At the PBEsol level, Fe2CoPd (Cmmm) shows a D_calc of 9.492 g cm⁻³, an average nearest-neighbor distance ⟨d_NN⟩ of 2.569 Å, an a-axis lattice constant of 5.189 Å, a length of lattice vector c of 2.599 Å and an avg. NN distance at the Pd site (12 neighbors) of 2.578 Å.
According to PBE, NaGaBiI (P63mc) has a D_calc of 3.937 g cm⁻³, an average nearest-neighbor distance ⟨d_NN⟩ of 2.899 Å, an a-axis lattice constant of 5.388 Å, a length of lattice vector c of 14.38 Å and an avg. NN distance at the Na site (4 neighbors) of 3.235 Å.
At the PBEsol level, MnSnTa2O8 (C2/m) (alternating spin-up and spin-down (110) planes) shows a D_calc of 6.396 g cm⁻³ and an average nearest-neighbor distance ⟨d_NN⟩ of 1.879 Å. Measurements on MnSnTa2O8 (wodginite, C2/c) find a density of 7.69 g/cm³ (single crystal, natural mineral).
According to PBEsol, Al2Se3 (R-3c) has a D_calc of 4.740 g cm⁻³, an average nearest-neighbor distance ⟨d_NN⟩ of 2.517 Å, an a-axis lattice constant of 6.393 Å, a length of lattice vector c of 17.27 Å and an avg. NN distance at the Se site (4 neighbors) of 2.554 Å. In experiments on Al2Se3 (defect wurtzite, P63mc), the density is 3.91 g/cm³.
At the PBEsol level, antiperovskite Cr3GaN shows a D_calc of 7.386 g cm⁻³, an average nearest-neighbor distance ⟨d_NN⟩ of 2.045 Å, an a-axis lattice constant of 3.777 Å and an avg. NN distance at the Cr site (2 neighbors) of 1.889 Å. Experimentally, Cr3GaN (Pm-3m) has a = 3.876 Å (perovskite).
At the PBE level, CrMn2Sn (Fm-3m) (remark: doubtful) shows a D_calc of 8.475 g cm⁻³, an average nearest-neighbor distance ⟨d_NN⟩ of 2.614 Å, an a-axis lattice constant of 6.036 Å and an avg. NN distance at the Cr site (8 neighbors) of 2.614 Å.
According to PBE, TaNbC2 (P4/mmm) has a D_calc of 11.03 g cm⁻³ and an average nearest-neighbor distance ⟨d_NN⟩ of 2.238 Å.
According to PBE, SiO2 (P3_121) (pressure: 9 GPa) has a D_calc of 2.971 g cm⁻³, an average nearest-neighbor distance ⟨d_NN⟩ of 1.616 Å and a shortest interatomic distance involving Si of 1.616 Å. Experimentally, SiO2 (β-quartz (low-temperature form, trigonal), P3121) at ambient pressure has a density of 2.65 g/cm³ (293 K).
According to PBEsol, Sr2HfZrO6 (P4/mmm) has a D_calc of 6.447 g cm⁻³, an average nearest-neighbor distance ⟨d_NN⟩ of 2.222 Å, an a-axis lattice constant of 4.114 Å, a length of lattice vector c of 8.231 Å and an avg. NN distance at the Zr site (6 neighbors) of 2.062 Å.
At the PBEsol level, Na4MgCd (I422) shows a D_calc of 2.058 g cm⁻³, an average nearest-neighbor distance ⟨d_NN⟩ of 3.182 Å, an a-axis lattice constant of 8.007 Å, a length of lattice vector c of 5.756 Å and an avg. NN distance at the Cd site (2 neighbors) of 2.878 Å.
At the rVV10 level, WPtS2Se2 (P2/m) shows a D_calc of 7.796 g cm⁻³, an average nearest-neighbor distance ⟨d_NN⟩ of 2.497 Å, an a-axis lattice constant of 5.610 Å, a lattice constant b of 3.499 Å, a length of lattice vector c of 6.521 Å and a conventional unit cell angle β of 90.16 °.
According to r2SCAN, TiSiN2O (Cc) has a D_calc of 2.830 g cm⁻³, an average nearest-neighbor distance ⟨d_NN⟩ of 1.707 Å, an a-axis lattice constant of 9.545 Å, a lattice constant b of 5.802 Å, a length of lattice vector c of 5.085 Å and a conventional unit cell angle β of 90.26 °.
According to PBEsol, rock-salt RbH has a D_calc of 2.760 g cm⁻³, an average nearest-neighbor distance ⟨d_NN⟩ of 2.963 Å, an a-axis lattice constant of 5.926 Å and an avg. NN distance at the Rb site (6 neighbors) of 2.963 Å. Measurements on it find a density of 2.6 g/cm³ (cubic, 298 K) and a = 6.037 Å (rock salt, X-ray diffraction).
According to rVV10, CoBN2 (P-6m2) has a D_calc of 3.587 g cm⁻³, an average nearest-neighbor distance ⟨d_NN⟩ of 1.636 Å, an a-axis lattice constant of 2.834 Å and an avg. NN distance at the Co site (3 neighbors) of 1.636 Å.
According to PBEsol, Ba2AlTaO6 (P4/mmm) has a D_calc of 7.561 g cm⁻³, an average nearest-neighbor distance ⟨d_NN⟩ of 2.127 Å, an a-axis lattice constant of 3.992 Å, a length of lattice vector c of 7.974 Å and an avg. NN distance at the Al site (6 neighbors) of 2.002 Å.
At the rVV10 level, orthorhombic GeS (Pnma) shows a D_calc of 3.912 g cm⁻³, an average nearest-neighbor distance ⟨d_NN⟩ of 2.486 Å, an a-axis lattice constant of 10.80 Å, a lattice constant b of 3.725 Å, a length of lattice vector c of 4.418 Å and a shortest interatomic distance involving Ge of 2.486 Å. Experimentally, it has a density of 4.24 g/cm³ (orthorhombic, single crystal, calculated from X-ray cell) and a = 10.44, b = 3.65, c = 4.3 Å (diffraction, on the paper's own axes).